Computed values

Calculations on a sheet of beta-GaSe (P63/mmc) (1 layer) with SevenNet-l3i5+D3(BJ) (machine-learned potential) yield a formation enthalpy of -0.50 eV/atom.
Experimentally, Bi2O2Te (I4/mmm) has a = 3.98, c = 12.7 Å (tetragonal layered). With r2SCAN, we obtain for Bi2O2Te (I4/mmm) a cell parameter a of 3.992 Å, a c-axis lattice parameter of 12.79 Å, a mass per unit volume of 9.406 g/cm³, a mean distance to the closest neighbouring atom of 2.564 Å and an avg. distance from Te to its 20 NNs of 3.683 Å.
Calculations on the (110) surface of rock-salt MgSe (Fm-3m) (7.8 Å film) with HSE06@PBE yield a VBM depth below vacuum of 5.75 eV.
Calculations on HfSnSi2O8 (Immm, #71) with PBEsol yield a mass per unit volume of 6.638 g/cm³, a mean distance to the closest neighbouring atom of 1.843 Å, a cell parameter a of 5.879 Å, a unit cell dimension b of 6.334 Å, a c-axis lattice parameter of 6.467 Å and an avg. distance from Sn to its 6 NNs of 2.055 Å.
With WC, we obtain for a neutral Zn antisite on the vanadium site in VZn3 (Pm-3m, #221) (32-atom supercell) a density of states within about 0.4 eV of the Fermi energy of 0.488 states/eV per atom.
With r2SCAN, we obtain for a neutral Ta antisite on the Hf site in ordered HfTa1.5Nb0.5N3 (P-6m2, #187) (48-atom supercell) a density of states within about 0.4 eV of the Fermi energy of 0.262 states/eV per atom.
Calculations on an ordered W0.5Mo0.5Si2(100) slab (Cmmm, #65) (slab thickness = 9.0 Å) with LDA yield a density of states within about 0.2 eV of the Fermi energy of 0.468 states/eV per atom.
With MACE-MPA-0 (machine-learned potential), we obtain for CaMg4Hf (P-6m2) a bulk modulus of 39 GPa.
With PBE, we obtain for a Heusler TiCo2Sn(110) slab (Fm-3m, #225) (slab thickness = 6.4 Å) a density of states within about 0.2 eV of the Fermi energy of 0.666 states/eV per atom, a spin polarisation of the electronic states near the Fermi level of -1.45 % and a largest on-site spin moment of 0.321 μ_B.
Calculations on C on the N site (site 3 of 4) in Ge3N4 (germanium nitride) (P31c, #159) (1 out of 16) with LDA (remark: doubtful) yield a calculated largest Eg near the Fermi energy of 1.395 eV.
Calculations on the (100) surface of WMo3C4 (Imm2) (4.3 Å film) with PBEsol yield a density of states within about 0.2 eV of the Fermi energy of 0.693 states/eV per atom.
Calculations on ordered Na0.5Li0.5Cl (P4/mmm, #123) with PET-OMat-S (machine-learned potential) yield a bulk modulus of 27 GPa.
Calculations on a Ba2OS(11-20) slab (R-3m, #166) (slab thickness = 8.3 Å) with PBEsol yield a CBM depth below vacuum of 1.55 eV.
Calculations on a 2D form of ordered In0.75Ga0.25Te with r2SCAN (remark: doubtful) yield a CBM depth below vacuum of 3.98 eV.
Calculations on ordered Sn0.25Si0.75O2 (C2, #5) with r²SCAN+D3(BJ) (remark: doubtful) yield a hole conductivity effective mass (directional harmonic mean) of 4.031 mₑ.
Calculations on Bi3GaBr3 (Pm-3m, #221) with PBEsol yield a density of states within about 0.4 eV of the Fermi energy of 0.492 states/eV per atom.
With PBEsol, we obtain for the (11-20) surface of ZrTiNbN3 (P3m1) (6.2 Å film) a mean distance to the closest neighbouring atom of 2.044 Å, a distance between the top and bottom atomic planes of the slab of 4.686 Å and a shortest interatomic contact of 1.929 Å.
Calculations on Hf2ZrSnS8 (C2/m, #12) with PBE yield a mixing enthalpy with respect to Imma HfSnS4 and Imma HfZrS4 of 17.27 meV per atom.
With HSE06, we obtain for an ordered TlCl0.5Br0.5(11-20) slab (R-3m, #166) (slab thickness = 4.5 Å) a calculated minimum direct energy gap of 4.558 eV.
With PBE, we obtain for a (001)-oriented surface of BaSi (barium monosilicide) (Cmcm, #63) (slab thickness = 8.3 Å) a surface energy γ of 0.54 J/m2.
With PBE, we obtain for ordered Cs0.5Rb0.5SrCl3 (Amm2, #38) a mass per unit volume of 2.917 g/cm³, a mean distance to the closest neighbouring atom of 3.002 Å, a cell parameter a of 10.81 Å, a unit cell dimension b of 4.366 Å, an avg. distance from Cs to its 8 NNs of 3.607 Å and an avg. distance from Rb to its 8 NNs of 3.501 Å.
Calculations on the (111) surface of L12 Fe3Ga (Pm-3m) (4.2 Å film) with PBE (remark: doubtful: it includes the strain energy of another functional's geometry) yield a surface energy γ of 2.02 J/m2.
With LDA, we obtain for ZnGaAlO4 (Imma) a formation enthalpy of -2.50 eV/atom.
With HSE03, we obtain for Se on the Br site in a sheet of Sc2F3Br3 (1 out of 12) (remark: doubtful) a CBM depth below vacuum of 4.79 eV.
Calculations on a thin (110)-oriented layer of SnPtTe4 (approx. thickness: 11 Å, orientation: {100} (parent cubic basis)) with BLYP yield a CBM depth below vacuum of 4.47 eV.
In experiments on K2PtBr6 (Fm-3m), the volume is 30.80 Å³/atom (diffraction). Calculations on cubic potassium hexabromoplatinate(IV) with r2SCAN yield a mean atomic volume of 31.0 Å^3/atom.
With SevenNet-l3i5+D3(BJ) (machine-learned potential), we obtain for AlB3P4 (P-43m, #215) a Γ-point frequency of the computational cell's topmost phonon branch of 754.1 1/cm and a mixing enthalpy with respect to F-43m BP and F-43m AlP of 136.8 meV per atom.
Calculations on an ordered Mg0.5Zn0.5O(110) slab (P4/mmm, #123) (slab thickness = 8.5 Å) with LDA (remark: doubtful: it includes the strain energy of another functional's geometry) yield a surface energy γ of 1.08 J/m2.
Calculations on Cd on the In site in InAs (indium arsenide) (Imm2, #44) (doped at 1 in 16, biaxially strained by +2.25% in the (110) plane) with PBEsol yield a calculated occupied-unoccupied gap of 0.000 eV.
With PBEsol, we obtain for AlInB3N5 (Cm, #8) a mean atomic volume of 8.2 Å^3/atom.
With HSE06, we obtain for vanadium on the Ta site in TaMoS3Te (P3m1, #156) (1 out of 4) a total spin moment ms of the cell of 1.843 μ_B and a largest on-site spin moment of 1.523 μ_B.
Calculations on a 2D form of GeSe (germanium selenide) with PBEsol yield a CBM depth below vacuum of 3.42 eV.